Calculated properties

Within PBE, LiCdPO4 in I-4 (+0.8% biaxial strain parallel to (110)) is found to have a unit cell dimension a of 5.034 Å, a c-axis length of 7.667 Å, a volumetric mass density of 3.664 g/cm^3, a mean nearest-neighbor separation of 1.719 Å, a shortest Cd–neighbor distance in the first coordination shell of 2.230 Å and a maximum distance from Cd to its first-shell neighbors of 2.232 Å.
Nb2Mo2Se5S in Pm (+1.6% biaxial strain parallel to (001)) was studied in PBE, where its unit cell dimension a equals 6.689 Å, its b equals 3.424 Å, its c-axis length equals 9.125 Å, its volumetric mass density equals 6.665 g/cm^3, its mean nearest-neighbor separation equals 2.536 Å and its shortest Se–neighbor distance in the first coordination shell equals 2.457 Å.
Ru2GeSi in P21 was studied in PBEsol, where its unit cell dimension a equals 4.755 Å, its b equals 4.763 Å, its c-axis length equals 4.770 Å, its volumetric mass density equals 9.312 g/cm^3, its mean nearest-neighbor separation equals 2.412 Å and its β (conventional cell) equals 90.95 degrees.
Within PBE+D3(BJ), BiVSe4 in P-6m2 (+1% biaxial strain parallel to (0001)) is found to have a unit cell dimension a of 3.535 Å, a c-axis length of 12.88 Å, a volumetric mass density of 6.859 g/cm^3, a mean nearest-neighbor separation of 2.718 Å, a shortest Se–neighbor distance in the first coordination shell of 2.550 Å and a maximum distance from Se to its first-shell neighbors of 2.885 Å.
B2 YZn in Pm-3m (-2% biaxial strain parallel to (111)) was studied in PBEsol, where its unit cell dimension a equals 3.488 Å, its volumetric mass density equals 6.043 g/cm^3, its mean nearest-neighbor separation equals 2.998 Å, its shortest Zn–neighbor distance in the first coordination shell equals 2.998 Å, its maximum distance from Zn to its first-shell neighbors equals 3.086 Å and its ε⊥ (normal to the (111) plane) equals 1.230 %. In experiments on unstrained YZn (Pm-3m), a = 3.56 Å (diffraction).
Pd2Ni2SiGe3 in Pm (-1% biaxial strain parallel to (001)) was studied in PBEsol, where its unit cell dimension a equals 5.422 Å, its b equals 3.424 Å, its c-axis length equals 6.050 Å, its volumetric mass density equals 8.520 g/cm^3, its mean nearest-neighbor separation equals 2.368 Å and its shortest Pd–neighbor distance in the first coordination shell equals 2.369 Å.
tetradymite-type Sb2SeTe2 was studied in PBE+D3(BJ), where its unit cell dimension a equals 4.187 Å, its c-axis length equals 29.33 Å, its volumetric mass density equals 6.464 g/cm^3, its mean nearest-neighbor separation equals 2.986 Å, its shortest Se–neighbor distance in the first coordination shell equals 2.993 Å and its maximum distance from Se to its first-shell neighbors equals 2.993 Å. Experimentally, it has a = 4.188, c = 29.937 Å (tetradymite type).
CoNi3Si8 in Cmmm was studied in PBEsol, where its unit cell dimension a equals 7.576 Å, its b equals 10.67 Å, its c-axis length equals 3.795 Å, its volumetric mass density equals 4.976 g/cm^3 and its mean nearest-neighbor separation equals 2.300 Å.
Within PBE+U, NaLiV2O6 in C2/c is found to have a unit cell dimension a of 10.34 Å, a b of 10.24 Å, a c-axis length of 5.881 Å and a β (conventional cell) of 112.4 degrees. Measurements on it find a = 10.184, b = 9.067, c = 5.832 Å (X-ray diffraction, on the paper's own axes).
Within PBE, TiRuO4 in P-421m (uniaxially strained by -0.5% along [001]) is found to have a unit cell dimension a of 4.674 Å, a c-axis length of 5.849 Å, a volumetric mass density of 5.535 g/cm^3, a mean nearest-neighbor separation of 1.947 Å, a shortest Ti–neighbor distance in the first coordination shell of 1.947 Å and a maximum distance from Ti to its first-shell neighbors of 2.020 Å.
Hf3TiO8 in Immm was studied in PBEsol, where its unit cell dimension a equals 6.276 Å, its b equals 6.727 Å, its c-axis length equals 6.730 Å, its volumetric mass density equals 8.314 g/cm^3, its mean nearest-neighbor separation equals 2.008 Å and its shortest Ti–neighbor distance in the first coordination shell equals 1.970 Å.
MgScGe2 in Amm2 (+0.8% biaxial strain in the (001) plane) was studied in PBEsol, where its unit cell dimension a equals 3.776 Å, its b equals 4.073 Å, its c-axis length equals 9.939 Å, its volumetric mass density equals 4.661 g/cm^3, its mean nearest-neighbor separation equals 2.667 Å and its shortest Sc–neighbor distance in the first coordination shell equals 2.766 Å.